| compound | symmetry | case | theory | remark | result | experiment |
|---|---|---|---|---|---|---|
| AuCu4Sn | #216 | - | DFT-HSE06 | - | average volume per atom 14.5 Å³/atom | - |
| CoZnSn2O6 | #146 | - | DFT-HSE06 | - | heat of formation -1.58 eV atom⁻¹ | - |
| In2SnS | #166 | - | DFT-PBEsol | without LO-TO splitting | highest optical phonon frequency at Γ 137 cm-1 | - |
| ScBiO3 | #148 | - | GW (G0W0@r2SCAN) | - | calculated lowest direct band-gap energy E_dir 3.345 eV | - |
| Mo2Ru | #164 | - | DFT-PBEsol | - | heat of formation 0.19 eV atom⁻¹ | - |
| Ni5Al3 | Cmmm | +2% biaxial strain in the (010) plane | EAM (force field) | - | total energy per atom referenced to zero strain 7.768 meV/atom; mean in-plane stress (negative in compression) 5.395 GPa | - |
| Li2AlBSe4 | I-4 | - | PET-OMAD-S (machine-learned potential) | - | heat of formation -0.79 eV atom⁻¹ | - |
| NbPdS2 | #166 | - | DFT-r2SCAN | - | average volume per atom 18.0 Å³/atom | - |
| Bi2STeSe | P2/m | - | SOGGA11-X | - | calculated bandgap 2.09 eV | - |
| LaInC | #129 | - | rMS-RPBEl | - | average volume per atom 24.8 Å³/atom | - |
| GeSi2 | P3m1 | - | DFT-PBEsol | without LO-TO splitting | highest optical phonon frequency at Γ 488 cm-1 | - |
| ZrPtAl | #194 | - | DFT-PBEsol | - | heat of formation -0.98 eV atom⁻¹ | - |
| ZnNiSb | F-43m | - | DFT-HSE06 | - | mean density of states in a window of roughly ±0.2 eV centred on E_F 0.297 states/eV per atom; average band velocity magnitude at E_F 10.78 10⁵ m/s | - |
| CsRbSn2O3 | C2 | on the lattice of CsKSn2O3 | DFT-HSE06 | - | calculated bandgap 2.10 eV | - |
| Sc2In2GaN5 | #166 | - | TPSS | - | conduction-band effective mass 0.19 m_0 | - |
| orthorhombic lanthanum gallate | - | - | DFT-HSE06 | - | a 5.507 Å; b-axis lattice constant 7.781 Å; cell length c 5.505 Å; density 7.226 g cm⁻³; avg. NN distance r_NN 2.065 Å; smallest first-neighbour distance of gallium 1.979 Å | a = 5.49, b = 7.771, c = 5.523 Å (diffraction, on the paper's own axes), density = 7.208 g/cm³ (perovskite, from unit-cell volume) |
| LaLu3N2Se2F2 | #8 | biaxially strained by +1% in the (010) plane, cell otherwise fixed | DFT-PBEsol | - | minimum optical phonon frequency ω_min at the Γ point (imaginary modes negative) 63.35 cm-1; direction-averaged optical dielectric constant 6.197; zero-frequency electronic refractive index (directional average) 2.489 | - |
| Ga2Al2N3P | #35 | +1.5% (001) biaxial strain | PBEsol on HSE06 bands with spin–orbit coupling | - | isotropically averaged electron mobility μ_e at 300 K 823.9 cm²/(V s); mean electron mobility in the plane of strain at 300 K 847.4 cm²/(V s); μ_e,⊥(300 K) along the strain-plane normal 776.8 cm²/(V s); 300 K hole mobility μ_p, avg. over crystal directions 104.3 cm²/(V s); hole mobility at 300 K averaged over directions in the strained plane 99.85 cm²/(V s); hole mobility perpendicular to the strained plane at 300 K 113.3 cm²/(V s) | - |
| CsCaTlF4 | #107 | - | DFT-HSE06 | - | heat of formation -3.01 eV atom⁻¹ | - |
| TaMoAs2 | #44 | - | optPBE-vdW | - | calculated bandgap 0.00 eV | - |
| PdIrGeSi | #65 | - | DFT-r2SCAN | - | mean density of states in a window of roughly ±0.2 eV centred on E_F 0.340 states/eV per atom | - |
| LuY2Cu | #123 | - | PBEsol+SOC | - | calculated bandgap 0.00 eV | - |
| Ta2Au | I4/mcm | on the lattice of Zr2Au | r2SCAN+SOC | - | mean density of states in a window of roughly ±0.2 eV centred on E_F 0.979 states/eV per atom | - |
| WPt2S6 | C2/m | - | r2SCAN+rVV10 | - | heat of formation -0.44 eV atom⁻¹ | - |